Calculated properties

chalcopyrite CuAlTe2, uniaxially strained by -1.5% along [001] by PBEsol => atomic volume 27 A^3/atom
AlIn2Se3 [P1, no. 1], uniaxially strained by +2.4% along [010] by SevenNet-0+D3(BJ) (machine-learned potential) => atomic volume 28 A^3/atom
BaZnSb2 [P4/nmm, no. 129], ε_biax = +1.6% in the (001) plane by HSE12s => atomic volume 31 A^3/atom
Y3P2Bi [P-3m1, no. 164] by r2SCAN => atomic volume 25 A^3/atom
Ti4NbN4 [I4/m, no. 87] by r2SCAN-L => atomic volume 11 A^3/atom
Cd7ZnSeTe7 [R3m, no. 160] by PBEsol => atomic volume 33 A^3/atom
Ni6In2SnSb [P-6m2, no. 187] by PET-OMat-S (machine-learned potential) => atomic volume 16 A^3/atom
BaSr2Co3O6 [C2] by r2SCAN => atomic volume 16 A^3/atom
CdGaSbSe [R3m, no. 160] by PET-OMat-S (machine-learned potential) => atomic volume 30 A^3/atom
KMg2Zn2Bi3 [R-3m, no. 166] by PBEsol => atomic volume 30 A^3/atom
PtFe6Ni7 [P4/mmm], at 6 GPa by PBEsol => atomic volume 11 A^3/atom
VMn3Se6 [R-3, no. 148] by PBEsol => atomic volume 18 A^3/atom
Mn3Cr5Fe3Si5 [R3m, no. 160], ε_biax = +1.5% in the (0001) plane by PET-OMat-S (machine-learned potential) => atomic volume 12 A^3/atom
V3Ru3Ga2 [R3m] by HSE06 => atomic volume 13 A^3/atom
8H-ZnS [P63mc], -1.2% biaxial strain in the (11-20) plane by PBEsol => atomic volume 19 A^3/atom [lab value: unstrained ZnS (8-layer polytype, P63mc): volume = 19.71 Å³/atom (diffraction)]
SrCu4Sn2 [I4/mcm, no. 140], ε_biax = +2.4% in the (001) plane by PBEsol => atomic volume 19 A^3/atom
CaAu4In2Sn [R-3m, no. 166] by SOGGA => atomic volume 20 A^3/atom
Fe2Si [P-3m1], spins ferromagnetic by PBEsol => atomic volume 10 A^3/atom
CdZn5SSe5 [P3m1, no. 156], uniaxially strained by -0.8% along [11-20] by MACE-MPA-0 (machine-learned potential) => atomic volume 24 A^3/atom
GaAl3B2N6 [P3m1, no. 156], under an applied pressure of 10 GPa by PET-OMat-S (machine-learned potential) => atomic volume 9 A^3/atom
ScBi2AlGaN5 [Cm] by r2SCAN+D3(BJ)-ATM+SOC => atomic volume 15 A^3/atom
Cs2SiH6 [Fm-3m, no. 225] by r2SCAN+D3(BJ) => atomic volume 17 A^3/atom
FeNi2Au [R-3m, no. 166], ε_biax = -0.75% in the (0001) plane by PBEsol => atomic volume 12 A^3/atom
Zr2BAs [Cmcm] by r2SCAN => atomic volume 17 A^3/atom
CS2 [Pbcn, no. 60] by PET-OMAD-S+D3(BJ) (machine-learned potential) => atomic volume 23 A^3/atom
MgHg5S2Te4 [P3m1, no. 156], ε_biax = +1.2% in the (0001) plane by PET-MAD-S 1.6+D3(BJ) (machine-learned potential) => atomic volume 32 A^3/atom
C10H2CuF12O4 [P-1] by optPBE-vdW => atomic volume 12 A^3/atom [lab value: volume = 12.02 Å³/atom (100 K, diffraction)]
YbCl2 [Pnnm, no. 58] by HSE06 => atomic volume 28 A^3/atom [lab value: YbCl2 (Pbca): volume = 25.61 Å³/atom (diffraction)]
CdO [Pm-3m, no. 221], under an applied pressure of 3 GPa by vdW-DF-cx => atomic volume 12 A^3/atom [lab value: CdO (Fm-3m) at ambient pressure: volume = 12.95 Å³/atom (diffraction)]
Zr2Ag2Mg3Sn [Fmmm] by HSE06 => atomic volume 20 A^3/atom
CdLa2MnO6 [R3], R3 order with 71% unlike pairs by MACE-MPA-0 (machine-learned potential) => atomic volume 14 A^3/atom
CaMgW4O10 [Amm2] by MACE-MPA-0 (machine-learned potential) => atomic volume 14 A^3/atom